Simulation summary

GGA-PBEsol predicts that NaCl-type YSb has a ρ_calc of 6.105 g cm⁻³, an average nearest-neighbor distance of 3.060 Å, a lattice constant a of 6.120 Å and an average Y-site bond length (6 nearest neighbors) of 3.060 Å. When it is measured, the density is 5.97 g/cm³ (298 K) and a = 6.165 Å (diffraction).

GGA-PBE predicts that Fe7Ni (space group Im-3m) (-1.5% uniaxial deformation along [110]) has a net magnetization of 2.2 μB/atom.